Fe5O8 (P4_32_12) | r2SCAN+U | largest atomic moment: 3.84 μB | magnetisation: 0.32 T | lead of parallel spins over the best other order: -249 meV per magnetic atom
LaNiO2 (C2/m) | r2SCANh | net magnetic moment: 0.0 μB per atom
Cd12Na2S15 (P1) | HSE06 | calculated least direct gap: 1.45 eV | calculated band gap with spin-orbit coupling: 1.45 eV
IrO5Ta (P2/m) | r2SCAN+rVV10 | volume: 12 Å³ per atom
CoIn2Ir3Ni (P1) | r2SCAN | density: 13.30 g/cm³ | energy above competing phases: 49 meV/atom | cohesive energy: 5.16 eV/atom | states at Fermi level: 0.71 per eV per atom
NbNi3O6 (P-3m1) | r2SCAN+U (remark: the magnetic order is undecided) | largest atomic moment: 0.37 μB | magnetisation: 0.00 T | size of the spin polarisation at Fermi level: 0.00 % | lead of parallel spins over the best other order: -1 meV per magnetic atom
AgRuV2 (P4/nmm) | r2SCAN | volume: 14 Å³ per atom
B2CoO6Y (C2/c) | r2SCAN+U | volume: 10 Å³ per atom
CY (Cmcm) | r2SCAN+rVV10 | net magnetic moment: 0.1 μB per atom
F6MnNi2 (P4_2/mnm) | r2SCAN+U | volume: 12 Å³ per atom
O5V2 (F-43m) | r2SCAN+rVV10 | volume: 13 Å³ per atom [expt.: O5V2 (Pmmn): volume 12.65 Å³/atom (diffraction)]
AlMn6Si2V3 (Immm) | r2SCAN | largest atomic moment: 3.32 μB | magnetisation: 1.00 T | size of the spin polarisation at Fermi level: 60 %
Zr2ReB3 (Cmcm) | r2SCAN | formation energy: -0.8 eV per atom
Na2Hg3Ge2 (R-3m) | r2SCAN | volume: 33 Å³ per atom
Co3In3Tl4 (Im-3m) | r2SCAN | density: 10.35 g/cm³ | cohesive energy: 2.74 eV/atom | states at Fermi level: 0.361 per eV per atom
FLiO2Zn2 (Cmc2_1) | HSE06 | calculated least direct gap: 3.69 eV
RbBaLuTeO6 (F-43m) | HSE06 | calculated band gap: 4.6 eV
Ge2MgMn3 (P4mm) | r2SCAN (remark: the magnetic order is undecided) | net magnetic moment: 0.8 μB per atom
LaO5TiY (P2_1/c) | r2SCAN+rVV10 | formation energy: -3.8 eV per atom
C5Co2Ta5 (I4/mmm) | r2SCAN (remark: the magnetic order is undecided) | net magnetic moment: 0.3 μB per atom
BaSe4V (R-3c) | r2SCAN | volume: 26 Å³ per atom
Al2MoSe4 (P-1) | r2SCAN+rVV10 | formation energy: -0.8 eV per atom
Mg2Se4W (P2) | r2SCAN+rVV10 | density: 5.35 g/cm³ | energy above competing phases: 88 meV/atom | cohesive energy: 4.28 eV/atom
Al2Ge (Immm) | r2SCAN | volume: 17 Å³ per atom
Cd3IrO6 (R-3c) | HSE06 | calculated band gap: 1.7 eV
AlF3Mn2O2 (P-1) | r2SCAN+U | calculated least direct gap: 2.70 eV
(0 0 1)-oriented Ru3Tc surface (Pmmn) | r2SCAN | work function: 4.7 eV
(1 0 0)-oriented Fe6In4MnO18Ti surface (P2_12_12) | r2SCAN+U | ionization potential: 5.2 eV
PtHf2S5 (Pm) | r2SCAN+rVV10 | volume: 21 Å³ per atom
Hf3S5 (R-3m) | r2SCAN+rVV10 | volume: 20 Å³ per atom
(0 0 1)-oriented Cr2I2SSe surface (P2_1/m) | r2SCAN+rVV10 | ionization potential: 5.8 eV
AlTi3 (P6_3/mmc) | r2SCAN | bulk modulus: 121 GPa [expt.: bulk modulus 113 GPa]